DFT results

AgC5N6H3 [P21/c] (+1.2% uniaxial strain along [001]) was studied in r2SCAN, where its cell volume per atom equals 11 Å^3/atom. As measured, unstrained AgC5N6H3 (P21/c) has a volume of 10.72 Å³/atom (273 K, diffraction). Within r2SCAN, Cd4 S5 Zn1 [#160] (biaxially strained by +0.8% in the (0001) plane) is found to have a cell volume per atom of 24 Å^3/atom. Within LDA, tetragonal TiRh (uniaxial [001] strain of -1.5%) is found to have a cell volume per atom of 14 Å^3/atom. When unstrained TiRh (P4/mmm) is measured, the volume is 14.95 Å³/atom (diffraction). Within r²SCAN-L, Ag1 Au1 Pt6 [#123] (biaxially strained by +1.5% in the (001) plane) is found to have a cell volume per atom of 16 Å^3/atom. C17H15NO4 [#1] was studied in r²SCAN+D3(BJ), where its cell volume per atom equals 9 Å^3/atom. In experiments on it, the volume is 10.02 Å³/atom (293 K, diffraction). W2S3Se [R3m] (R3m order with 5% unlike pairs) was studied in r²SCAN+D3(BJ), where its cell volume per atom equals 19 Å^3/atom. Al3 Ge2 Mn3 Si1 [#42] was studied in HSE06, where its cell volume per atom equals 12 Å^3/atom. Within HSE06, Ag3 Ti2 [#139] (under 15 GPa pressure) is found to have a cell volume per atom of 16 Å^3/atom. Al2 Hf1 Ti2 Zn2 [#12] was studied in PBEsol, where its cell volume per atom equals 16 Å^3/atom. Within PBEsol, Al1 Ba1 Cu1 Se1 Te2 [#36] is found to have a cell volume per atom of 26 Å^3/atom. Within PET-MAD-S 1.6 (machine-learned potential), Al5BNP3As2 [Pm] (+1% biaxial strain in the (100) plane) is found to have a cell volume per atom of 18 Å^3/atom. Cr3 Ge2 Mn3 [#155] was studied in MACE-MPA-0 (machine-learned potential), where its cell volume per atom equals 12 Å^3/atom.